Calculated properties

Task: estimate the r2SCAN+rVV10 result for the (11-20) ZnAlAsSe surface [R3m].
Answer: ionization potential 5.8 eV

Task: estimate the r2SCAN result for Rh2W3O12 [Cmm2].
Answer: formation energy -1.8 eV per atom

Task: estimate the r2SCAN result for gold arsenide (Au2As3) [C2/m].
Answer: formation energy 0.0 eV per atom

Task: estimate the r2SCAN+rVV10 result for rubidium tantalum tungsten sulfide (Rb3Ta3W13S32) [P-6m2].
Answer: volume 24 Å³ per atom

Task: estimate the r2SCAN result for silver chromium vanadium fluoride (Ag8CrV7F48) [C2/m].
Answer: formation energy -2.5 eV per atom

Q: What does band alignment in G0W0 (on r2SCAN's bands) give for the (401) Ra2Ba2O(O2)3 surface [Pmma] (remark: the crystal distorts in a learned potential)?
A: The ionisation energy by G0W0 at the most stable face is 4.87 eV and the electron affinity by G0W0 is 0.28 eV.

Task: estimate the r2SCAN result for Li3Ga7Ge6N16 [P63].
Answer: net magnetic moment 0.0 μB per atom

Task: estimate the r2SCAN+U result for scandium tungsten oxide (Sc7W3O20) [P2/c].
Answer: bulk modulus 182 GPa

Task: estimate the r2SCAN+rVV10 result for m-LaNbO4.
Answer: volume 14 Å³ per atom
As measured, it has a volume of 13.95 Å³/atom (diffraction).

Q: What does r2SCAN give for CuZn7Ge8N16 [P1]?
A: The formation energy is -0.3 eV per atom.

Task: estimate the r2SCAN+rVV10 result for InAsP6 [R3m].
Answer: volume 19 Å³ per atom

Q: What does r2SCAN give for the Fe-Pt compound Fe2Pt [Cmmm]?
A: The bulk modulus is 197 GPa.